Ta3Ir (Pm-3n) / DFT (LDA) / mean atomic volume: 16 Å³/atom
Mg$_{3}$PbSe$_{4}$ (I-42m, no. 121) / DFT (PBEsol) / formation energy per atom: -1.0 eV/atom
ZrZn$_{5}$ (P2/m, no. 10) / hybrid DFT (HSE06) / electronic DOS in a window of about ±0.4 eV centered on the Fermi energy: 0.323 states/eV per atom / ω$_{max}$(Γ) of the simulation cell: 224.2 cm-1
A15 Mo$_{3}$Al (Pm-3n, no. 223) / DFT (LDA) / electronic DOS in a window of about ±0.2 eV centered on the Fermi energy: 0.449 states/eV per atom
Pb$_{4}$SSe$_{2}$Te (P4/mmm, no. 123) / GFN1-xTB (tight binding) / shear modulus (VRH average): 41.88 GPa / E$_{Hill}$: 110.2 GPa / single-crystal elastic constant C11: 156.7 GPa / single-crystal elastic constant C12: 133.3 GPa / single-crystal elastic constant C13: 4.55 GPa / single-crystal elastic constant C33: 295.8 GPa
TaNbRu4Pt2 (I4/mmm) / SevenNet-0 (machine-learned potential) / formation energy per atom: -0.4 eV/atom
CdZn3S2Se2 (P3m1) / DFT (r2SCAN) / mean atomic volume: 23 Å³/atom
Mg$_{2}$Si$_{2}$As$_{3}$P (C2, no. 5) / DFT (PBEsol) (remark: doubtful) / mean electronic dielectric constant ε$_{∞}$: 9.925 / mean long-wavelength refractive index: 3.150
InAlPSb (P2$_{1}$/m, no. 11) / DFT (PBEsol) (remark: without LO-TO splitting) / ω$_{max}$(Γ): 371 cm-1
TaGeSi (Cmmm) / DFT (r2SCAN) / bulk resistivity at room temperature: 10 μΩ-cm; vs measured: TaGeSi (P6222): resistivity = 60 μΩ cm (298 K)
VMo$_{3}$Ru$_{4}$ (P-6m2, no. 187) / MACE-MPA-0 (machine-learned potential) (remark: without LO-TO splitting) / ω$_{max}$(Γ): 176 cm-1
ordered Mg$_{0.5}$Hg$_{0.5}$O (R-3m, no. 166), +2% strain along the [1-100] axis, no transverse cell relaxation / DFT (r2SCAN) / strain energy: 2.173 meV per atom / uniaxial stress (tension positive): 2.924 GPa
TaTiRh$_{4}$Al$_{6}$ (I4/mmm, no. 139) / DFT (r2SCAN) / formation energy per atom: -0.9 eV/atom
NaS$_{2}$F$_{2}$ (C2/m, no. 12) / hybrid DFT (HSE06) / electronic DOS in a window of about ±0.2 eV centered on the Fermi energy: 0.069 states/eV per atom / shear modulus (VRH average): 14.32 GPa / E$_{Hill}$: 35.29 GPa / VRH Poisson's ratio: 0.233 / polycrystalline longitudinal sound velocity: 4.130 km/s / polycrystalline shear wave velocity: 2.438 km/s
InSbSeTe$_{2}$ (C2/m, no. 12) / MACE-MPA-0+D3(BJ) (machine-learned potential) / wavenumber of the lowest-lying optical phonon at the Brillouin zone centre (negative if imaginary): 37.66 cm-1
In2AlGaAs2Sb2 (Pm), -1.5% biaxial strain in the (001) plane / DFT (PBEsol) / strain energy: 3.951 meV per atom / mean biaxial stress (tension positive): -1.495 GPa
Li$_{2}$InBiCl$_{6}$ (R-3, no. 148) / DFT (LDA) (remark: doubtful: it includes the strain energy of another functional's geometry) / formation energy per atom: -1.4 eV/atom
Hg$_{6}$Se$_{2}$Te$_{3}$S (C2, no. 5) / DFT (PBEsol) / density: 9.250 g/cm³
PdIrGe (P4/nmm, no. 129) / PBEsol+DMFT / largest screened d-shell local moment in the paramagnetic phase: 0.032 Bohr magnetons / maximum short-time (τ = 0) d-shell moment: 0.723 Bohr magnetons / quasiparticle mass enhancement: 1.016
ordered ZnS$_{0.8}$Te$_{0.2}$ (P3m1, no. 156), -3% [1-100] uniaxial strain / PET-OMAD-S (machine-learned potential) / wavenumber of the lowest-lying optical phonon at the Brillouin zone centre (negative if imaginary): 21.11 cm-1
PbTa2O6 (P4/mmm), +2.25% uniaxial strain along [001], other dimensions held / DFT (r2SCAN) / mean electronic dielectric constant ε$_{∞}$: 5.518 / mean long-wavelength refractive index: 2.349 / optical anisotropy Δn (n$_{e}$ − n$_{o}$): -0.076
stannite Cu$_{2}$HgSnSe$_{4}$, sheared by +4.5% between the [001] and [110] axes / PET-MAD-S 1.6+D3(BJ) (machine-learned potential) / strain energy: 4.226 meV per atom / shear stress: 1.274 GPa
Bi2Se2IBr (Pm) / DD-PBE0 / calculated band gap: 1.9 eV
alumina (P6$_{3}$/mmc, no. 194) / MACE-MPA-0 (machine-learned potential) (remark: without LO-TO splitting) / ω$_{max}$(Γ): 811 cm-1; vs measured: Al2O3 (corundum, R-3c): highest zone-centre phonon = 751 cm⁻¹ (ceramic, Raman backscattering)